LaPdIn2 (Cmcm): theory against experiment

Volume
- calculated, HSE06: 23.82 Å³/atom
- calculated, LDA: 22.3 Å³/atom
- calculated, MACE-MPA-0 (machine-learned potential): 24.22 Å³/atom
- calculated, PBEsol: 23.01 Å³/atom
- calculated, r²SCAN: 23.85 Å³/atom
- calculated, PBE: 24.29 Å³/atom
- calculated, SOGGA: 22.74 Å³/atom
- expt.: 23.24 Å³/atom (diffraction)